{"compound": "triclinic elemental rubidium", "space_group": "No. 1", "method": "SevenNet-l3i5 (machine-learned potential)", "volume [Å³ per atom]": 95, "measured": "Rb (Im-3m): volume = 88.70 Å³/atom (90 K, diffraction)"}
{"compound": "trigonal AlGaInP3", "space_group": "No. 156", "system": "P3m1 chemical order, 33% hetero-pairs", "method": "DFT (PBEsol)", "volume [Å³ per atom]": 22}
{"compound": "rock-salt AgF", "space_group": "Fm-3m", "method": "DFT (PBEsol)", "volume [Å³ per atom]": 15, "measured": "volume = 14.89 Å³/atom (diffraction)"}
{"compound": "Al4TeSe2S", "space_group": "P31m", "method": "MACE-MPA-0+D3(BJ) (machine-learned potential)", "volume [Å³ per atom]": 25}
{"compound": "WMoN2", "space_group": "P3m1", "system": "+2.25% uniaxial strain along [0001]", "method": "DFT (PBE)", "volume [Å³ per atom]": 12}
{"compound": "rhombohedral In3O6Sc", "space_group": "No. 146", "method": "MACE-MPA-0 (machine-learned potential)", "volume [Å³ per atom]": 13}
{"compound": "ZrTiSi2", "space_group": "Pmn21", "system": "-2.4% biaxial strain in the (001) plane", "method": "PET-OMat-S (machine-learned potential)", "volume [Å³ per atom]": 16}
{"compound": "monoclinic Si5Sn", "space_group": "No. 11", "method": "PET-MAD-S 1.6 (machine-learned potential)", "volume [Å³ per atom]": 22}
{"compound": "tetragonal NiP2Zr", "space_group": "No. 129", "method": "r2SCAN meta-GGA", "volume [Å³ per atom]": 14}
{"compound": "trigonal ordered WS1.75Se0.25", "space_group": "No. 156", "method": "PBE+D3(BJ)", "volume [Å³ per atom]": 18}
{"compound": "β-carborundum", "system": "(111) plane strained biaxially by -0.5%", "method": "DFT (PBEsol)", "volume [Å³ per atom]": 10, "measured": "unstrained SiC (F-43m): volume = 10.35 Å³/atom (diffraction)"}
{"compound": "BaHgO2", "space_group": "R-3m", "system": "+2.4% uniaxial strain along [1-100]", "method": "PET-MAD-S 1.6 (machine-learned potential)", "volume [Å³ per atom]": 24, "measured": "unstrained BaHgO2 (P6322): volume = 20.59 Å³/atom (diffraction)"}
{"compound": "Fe6CoPt", "space_group": "P4/mmm", "system": "+1% biaxial strain in the (001) plane", "method": "PET-OMat-S (machine-learned potential)", "volume [Å³ per atom]": 12}
{"compound": "tetragonal As2FeK2O7", "space_group": "No. 113", "method": "PBE+U", "volume [Å³ per atom]": 18}
{"compound": "rhombohedral AlZn", "space_group": "No. 166", "method": "DFT (PBE)", "volume [Å³ per atom]": 16}
{"compound": "orthorhombic BiIrS", "space_group": "No. 31", "method": "DFT-LDA", "volume [Å³ per atom]": 20}